First-principles data

## Tl (P63/mmc), (0001) surface, 13.9 Å film
r²SCAN results
electronic density of states near the Fermi level (within about 0.2 eV): 0.496 states/eV per atom

## Hf5Zr (No. 187), scandium-for-hafnium substitution (site 2 of 3), 1/20 substitution
r²SCAN results
electronic density of states near the Fermi level (within about 0.4 eV): 0.754 states/eV per atom

## 3C-Ag, (111) surface plane, 11.7 Å thick layer
GGA-PBE results
electron work function: 4.49 eV
measured: work function 4.6 eV (fcc, (111) face, 300 K, UPS secondary electron cutoff)

## Al2TaNbO8 (No. 8)
GGA-PBEsol results
hole effective mass (harmonic mean over directions): 2.748 m₀

## PbMgSeTe (R3m), neutral Mg interstitial, 28-atom cell, from the pure elements
PET-OMat-S (machine-learned potential) results
E_f: 0.89 eV

## HfZrN2 (C2/m), (010) surface, 6.5 Å film
PW91 results
remark: doubtful: it includes the strain energy of another functional's geometry
γ_surf: 2.81 J/m2

## Mg2PBr (No. 187)
GGA-PBE results
cell volume per atom: 25.0 Å3/atom

## pyrochlore Y2Zr2O7, neutral zirconium monovacancy, 44-atom supercell
rev-vdW-DF2 results
total spin moment per cell: 4.001 μB
largest local magnetic moment (spin contribution): 0.507 μB

## Cd5ZnS5Se (No. 156), copper-for-cadmium substitution (site 2 of 5), 1/20 substitution
GGA-PBE results
remark: doubtful: the moment doesn't fit the electron count, so bands are partly filled on this k-mesh
theoretical largest energy gap near the Fermi level: 0.674 eV
theoretical HOMO-LUMO energy gap ΔEHL: 0.000 eV

## Ga2AlInAs2Sb2 (No. 6)
PET-MAD-S 1.6 (machine-learned potential) results
cell volume per atom: 27.2 Å3/atom

## TaGe2 (No. 180), (0001) surface plane, 13.6 Å thick layer
vdW-DF-cx results
electronic density of states near the Fermi level (within about 0.2 eV): 0.625 states/eV per atom

## Ti3MoAl8 (Amm2), neutral Ti vacancy (site 3 of 3), 36-atom cell, from the pure elements
GGA-PBEsol results
E_f: 1.63 eV

## Nb3Bi (No. 223)
r²SCAN results
Hill-averaged Poisson ratio: 0.312
polycrystalline P-wave velocity: 5.001 km/s
vt (polycrystal): 2.611 km/s
elastic-constant Debye temperature TD: 324.9 K

## BaCaTi2O6 (No. 123)
GGA-PBEsol results
theoretical band gap Eg: 1.82 eV

## Ni2Ge (Pnma), (010) surface, 5.7 Å film
GGA-PBEsol results
electron work function: 4.86 eV

## BiNbTe4 (No. 74), (110) surface plane, 5.7 Å thick layer
AM05 results
remark: doubtful: it includes the strain energy of another functional's geometry
γ_surf: 0.19 J/m2

## Mg2STe (P3m1), (11-20) surface, 6.4 Å film
PET-MAD-S 1.6 (machine-learned potential) results
γ_surf: 0.41 J/m2

## CoNiIn2 (P4/mmm)
RPBE results
net magnetic moment μ: 0.19 μB/atom

## CdI2-type FeBr2 (P-3m1)
rev-vdW-DF2 results
a: 3.674 angstrom
c: 6.214 angstrom
ρ_calc: 4.930 g/cm³
average distance from each atom to its closest neighbor: 2.602 angstrom
average layer spacing d_avg: 6.215 angstrom
measured: a = 3.772 Å (CdI2 type), density 4.64 g/cm³ (CdI2 type)

## RuNi6Al7 (No. 123), iron-for-nickel substitution (site 1 of 3), doped with 16.7% iron
GGA-PBE results
electronic density of states near the Fermi level (within about 0.4 eV): 0.509 states/eV per atom

## Re (No. 194), (0001) surface plane, 11.2 Å thick layer
GGA-PBE results
electron work function: 5.06 eV
measured: Re (hcp, P63/mmc): work function 5.5 eV ((0001) face, highest reported value)

## Mo2As2O (No. 166)
GGA-PBEsol results
electronic density of states near the Fermi level (within about 0.2 eV): 0.696 states/eV per atom

## WSSe (No. 164), atomically thin sheet, number of layers: 4
r2SCAN+D3(BJ) results
hole effective mass (harmonic mean over directions): 0.680 m₀

## Ba2NaOsO6 (Fm-3m)
r²SCAN results
largest local magnetic moment (spin contribution): 0.451 μB

## CrSiS3, atomically thin sheet
GGA-PBE results
remark: not the ground state
largest local magnetic moment (spin contribution): 2.756 μB

## MoO2, (100) surface slab, approximately 9 Å thick, with S on the outermost O sites
GGA-PBEsol results
remark: doubtful
net magnetic moment μ: 0.32 μB/atom

## Mg2Cd2ZnHgO6 (No. 8)
LDA results
cell volume per atom: 13.7 Å3/atom

## Lu (P63/mmc), (0001) surface, 16.4 Å film
PBE+SOC results
electronic density of states near the Fermi level (within about 0.2 eV): 2.093 states/eV per atom

## ordered MnGa0.5Al0.5 (No. 47), (110) surface plane, 8.7 Å thick layer
r²SCAN results
remark: doubtful: it includes the strain energy of another functional's geometry
γ_surf: 1.37 J/m2

## WMoS2Se2 (No. 156), tellurium-for-sulfur substitution (next to 3 Mo), 1/8 substitution
GGA-PBE results
remark: doubtful: it includes the strain energy of another functional's geometry
substitution energy: 0.88 eV

## WMoGe2Si2 (No. 38)
AM05 results
electronic density of states near the Fermi level (within about 0.4 eV): 0.199 states/eV per atom

## ordered Hf0.5Zr0.5S2 (No. 12), atomically thin sheet, number of layers: 2
revTPSS results
VBM depth below vacuum: 6.41 eV